{"compound": "Th2C2Sb", "space_group": "C2/m", "method": "the RPA on the volume (on r²SCAN's orbitals)", "volume in the random-phase approximation [Å^3/atom]": 21.62}
{"compound": "Cs3SiF7", "space_group": "P4/mbm", "method": "r2SCAN", "K_0 [GPa]": 28}
{"compound": "Cu2InGaS4", "space_group": "I-42m", "method": "HSE06, with r²SCAN's spin-orbit correction", "theoretical band-gap energy (E_g) in the PV cell [eV]": 1.45}
{"compound": "Cd8Te7S", "space_group": "P-42m", "method": "r²SCAN+rVV10", "formation enthalpy [eV per atom]": -0.5}
{"compound": "TaZn2Al", "space_group": "P4/mmm", "method": "derived from VASP (r²SCAN) and from the RPA on formation and cohesion (on r²SCAN's orbitals)", "absolute deviation of the functional's formation energy E_f from the RPA value [eV per atom]": 0.021}
{"compound": "α-B2O3", "space_group": "P3121", "expt.": "B2O3 (amorphous): Young's modulus = 17.4 GPa (293 K); B2O3 (amorphous, glass): shear modulus = 6.55 GPa (298 K)", "method": "r2SCAN", "modulus of elasticity in shear [GPa]": 50, "Young's modulus E [GPa]": 113}
{"compound": "CuGeSiP3", "space_group": "Cm", "method": "r2SCAN", "formation enthalpy [eV per atom]": -0.2}
{"compound": "Ti-Fe compound TiFe5", "space_group": "Cmmm", "method": "the RPA on formation and cohesion (on r²SCAN's orbitals)", "RPA cohesive energy [eV per atom]": 4.36}
{"compound": "magnesium zinc telluride Mg2ZnTe3", "space_group": "Cmc21", "method": "r²SCAN+rVV10", "theoretical energy band gap [eV]": 2.7}
{"compound": "PrMnCoSi2", "space_group": "I-4m2", "method": "r2SCAN", "remark": "4f moments left out", "site magnetic moment (max.) [μB]": 3.19, "spontaneous magnetization [T]": 0.00, "magnitude of the spin polarization at the Fermi level [%]": 0.00, "energy gain of the FM state over the most stable alternative spin configuration [meV per magnetic atom]": -20}
{"compound": "strontium iron germanide SrFe2Ge2", "space_group": "C2/m", "method": "r²SCAN+DMFT at 600 K with a fixed double counting", "magnetic-ion character at the poorer band edge in DMFT, set to 0 if gapless or if a wide band determines the gap [%]": 0.00, "site-averaged persistent magnetic moment μ_Fe in DMFT [μB]": 1.37}
{"compound": "SrB2O4", "space_group": "Pbcn", "method": "r2SCAN", "formation enthalpy [eV per atom]": -2.9}
{"compound": "wurtzite CdTe", "space_group": "P63mc", "expt.": "CdTe (P63mc): band gap = 1.47 eV (film, UV-Vis absorption)", "method": "HSE06", "theoretical minimum vertical gap between the valence and conduction bands [eV]": 1.61}
{"compound": "CaZn2N2", "space_group": "P-3m1", "method": "AFQMC on cohesion (with the RPA's size correction)", "auxiliary-field QMC cohesive energy E_coh [eV per atom]": 3.40, "proportion of the cohesion energy arising from correlation effects [%]": 56.3}
{"compound": "Mn-Pd compound Mn2Pd3", "space_group": "Cmcm", "system": "(010) face", "method": "r2SCAN", "γ_surf [J/m²]": 1.7}
{"compound": "Mg-Pt compound MgPt7", "space_group": "Fm-3m", "system": "(331) face", "method": "r2SCAN", "γ_surf [J/m²]": 1.9}
{"compound": "Fe-Ir compound FeIr3", "space_group": "Pm-3m", "method": "r2SCAN", "atomic volume [Å^3/atom]": 14}
{"compound": "lanthanum molybdenum nitride LaMoN3", "space_group": "R3c", "method": "HSE06", "theoretical minimum vertical gap between the valence and conduction bands [eV]": 2.41, "crystal density [g/cm^3]": 7.10, "energy above the convex hull of competing phases [meV/atom]": 37}
{"compound": "Mg3BN3", "space_group": "P63/mmc", "method": "r²SCANh", "total magnetic moment per atom [Bohr magnetons per atom]": 0.0}
{"compound": "YOs2", "space_group": "Fd-3m", "expt.": "YOs2 (P63/mmc): formation enthalpy = -74.4 kJ/mol (powder, direct synthesis calorimetry at 1473 K)", "method": "r2SCAN", "formation enthalpy [eV per atom]": -0.3}
{"compound": "Ni-Mn-Ga compound Ni2MnGa", "space_group": "I4/mmm", "expt.": "Ni2MnGa (Fm-3m): bulk modulus = 133 GPa", "method": "r2SCAN", "K_0 [GPa]": 166}
{"compound": "NaMnIO6", "space_group": "P312", "system": "reaction: release_O2", "method": "the RPA on a reaction (on r²SCAN's orbitals)", "RPA decomposition energy per O2 released [eV per molecule]": -0.07}
{"compound": "Na3BN2", "space_group": "P21/c", "expt.": "density = 2.1 g/cm³ (monoclinic)", "method": "r2SCAN", "crystal density [g/cm^3]": 2.19, "energy above the convex hull of competing phases [meV/atom]": -151, "E_coh per atom [eV per atom]": 3.81}
{"compound": "tin selenide Sn3Se4", "space_group": "R-3m", "system": "(0001) face", "method": "r²SCAN+rVV10", "γ_surf [J/m²]": 0.2}